PET-OMAD-S (machine-learned potential) predicts that Al2CuAsS2 (space group I-4m2) (remark: without LO-TO splitting) has a highest phonon wavenumber at q = 0 (without LO–TO splitting) of 438 cm⁻¹.

r2SCAN predicts that Ca3PdAs4 (space group Immm) (on the lattice of Sr3PdAs4) (remark: without LO-TO splitting) has a highest phonon wavenumber at q = 0 (without LO–TO splitting) of 218 cm⁻¹.

PBEsol predicts that MgTe (space group R3m) (remark: without LO-TO splitting) has a highest phonon wavenumber at q = 0 (without LO–TO splitting) of 274 cm⁻¹.

PBEsol gives Si (space group Ia-3) (+1.5% biaxial strain in the (110) plane, other dimensions held) (remark: without LO-TO splitting) a highest phonon wavenumber at q = 0 (without LO–TO splitting) of 437 cm⁻¹. In experiments on unstrained Si (Fd-3m), the highest zone-centre phonon is 523 cm⁻¹ (298 K, Raman scattering).

LDA predicts that CsCl-type RhIn (space group Pm-3m) (remark: without LO-TO splitting) has a highest phonon wavenumber at q = 0 (without LO–TO splitting) of 184 cm⁻¹.

PBEsol gives Al2In3PSb4 (space group R3m) ((0001) plane strained biaxially by +2%) (remark: without LO-TO splitting) a highest phonon wavenumber at q = 0 (without LO–TO splitting) of 407 cm⁻¹.

MACE-MPA-0 (machine-learned potential) gives HfS2 (space group Pca2_1) (remark: without LO-TO splitting) a highest phonon wavenumber at q = 0 (without LO–TO splitting) of 331 cm⁻¹. Experiment gives HfS2 (P-3m1) a highest zone-centre phonon of 338 cm⁻¹ (Raman at room temperature).

HSE06 predicts that ZnRuLaB2 (space group I-4m2) (remark: without LO-TO splitting) has a highest phonon wavenumber at q = 0 (without LO–TO splitting) of 511 cm⁻¹.

PBEsol predicts that Zn3HfIn2 (space group P4/mmm) (remark: without LO-TO splitting) has a highest phonon wavenumber at q = 0 (without LO–TO splitting) of 141 cm⁻¹.

r2SCAN predicts that MgHgS2 (space group R-3m) (+1% biaxial strain in the (0001) plane, other dimensions held) (remark: without LO-TO splitting) has a highest phonon wavenumber at q = 0 (without LO–TO splitting) of 384 cm⁻¹.

PBEsol predicts that Al2GaIn3N6 (space group P3m1) (+2.4% equibiaxial strain in (0001), other strain components zero) (remark: without LO-TO splitting) has a highest phonon wavenumber at q = 0 (without LO–TO splitting) of 745 cm⁻¹.

r2SCAN gives Au2Nb (space group Immm) (remark: without LO-TO splitting) a highest phonon wavenumber at q = 0 (without LO–TO splitting) of 170 cm⁻¹.

PBEsol predicts that Cr3VB2 (space group Fmm2) ([001] axis strained uniaxially by +0.8%) (remark: without LO-TO splitting) has a highest phonon wavenumber at q = 0 (without LO–TO splitting) of 683 cm⁻¹.

PBEsol+D3(BJ) predicts that TlRbCs2Cl4 (space group I4/mmm) ([001] axis strained uniaxially by +2%) (remark: without LO-TO splitting) has a highest phonon wavenumber at q = 0 (without LO–TO splitting) of 152 cm⁻¹.

MACE-MPA-0 (machine-learned potential) gives RuCo3Sr8 (space group Pm-3m) (remark: without LO-TO splitting) a highest phonon wavenumber at q = 0 (without LO–TO splitting) of 115 cm⁻¹.

r2SCAN gives CaHgZn2Te4 (space group I-4) (remark: without LO-TO splitting) a highest phonon wavenumber at q = 0 (without LO–TO splitting) of 202 cm⁻¹.

PET-OMat-S (machine-learned potential) predicts that TiRu2AgAl2 (space group Cmmm) (remark: without LO-TO splitting) has a highest phonon wavenumber at q = 0 (without LO–TO splitting) of 321 cm⁻¹.

LDA gives MoSnS2Se2 (space group P-6m2) (remark: without LO-TO splitting) a highest phonon wavenumber at q = 0 (without LO–TO splitting) of 360 cm⁻¹.

r2SCAN gives NbZrPb2O6 (space group R3m) (remark: without LO-TO splitting) a highest phonon wavenumber at q = 0 (without LO–TO splitting) of 752 cm⁻¹.

r2SCAN+D3(BJ) predicts that pyrite-type SiN2 ([111] axis strained uniaxially by +1%) (remark: without LO-TO splitting) has a highest phonon wavenumber at q = 0 (without LO–TO splitting) of 1024 cm⁻¹.

rVV10 gives delta-Sb2Te ([1-100] axis strained uniaxially by -0.8%) (remark: without LO-TO splitting) a highest phonon wavenumber at q = 0 (without LO–TO splitting) of 163 cm⁻¹. In experiments on Sb2Te (P-3m1), the highest zone-centre phonon is 162 cm⁻¹ (film, Raman at room temperature).

HSE06 predicts that KAg3ZrSe4 (space group P-43m) (+1.6% uniaxial strain along [110]) (remark: without LO-TO splitting) has a highest phonon wavenumber at q = 0 (without LO–TO splitting) of 283 cm⁻¹.

PET-OMat-S (machine-learned potential) gives AlNb2TiC2 (space group P3m1) (remark: without LO-TO splitting) a highest phonon wavenumber at q = 0 (without LO–TO splitting) of 638 cm⁻¹.

PBEsol gives AlKSe2O8 (space group C2/m) (remark: without LO-TO splitting) a highest phonon wavenumber at q = 0 (without LO–TO splitting) of 955 cm⁻¹.

GFN1-xTB (tight binding) gives Al4P3As (space group P-4m2) (remark: without LO-TO splitting) a highest phonon wavenumber at q = 0 (without LO–TO splitting) of 420 cm⁻¹.

r2SCAN gives AuNa3C4N4 (space group R3c) (remark: without LO-TO splitting) a highest phonon wavenumber at q = 0 (without LO–TO splitting) of 2155 cm⁻¹.

r2SCAN gives CsGaPH (space group P3m1) (remark: without LO-TO splitting) a highest phonon wavenumber at q = 0 (without LO–TO splitting) of 1673 cm⁻¹.

EAM (force field) predicts that WTi5 (space group R32) (remark: without LO-TO splitting) has a highest phonon wavenumber at q = 0 (without LO–TO splitting) of 285 cm⁻¹.

PET-MAD-S 1.6 (machine-learned potential) gives MoAg2 (space group R-3m) (remark: without LO-TO splitting) a highest phonon wavenumber at q = 0 (without LO–TO splitting) of 173 cm⁻¹.

r2SCAN gives Sn2Co (space group I4/mcm) ([100] axis strained uniaxially by -1.2%) (remark: without LO-TO splitting) a highest phonon wavenumber at q = 0 (without LO–TO splitting) of 228 cm⁻¹.

r2SCAN+D3(BJ) gives 2H-WSe2 (remark: without LO-TO splitting) a highest phonon wavenumber at q = 0 (without LO–TO splitting) of 311 cm⁻¹. In the lab, it shows a highest zone-centre phonon of 310 cm⁻¹ (resonant Raman scattering).

r2SCAN predicts that NiAs-type SnCu (space group P63/mmc) (+1% biaxial strain in the (0001) plane) (remark: without LO-TO splitting) has a highest phonon wavenumber at q = 0 (without LO–TO splitting) of 233 cm⁻¹.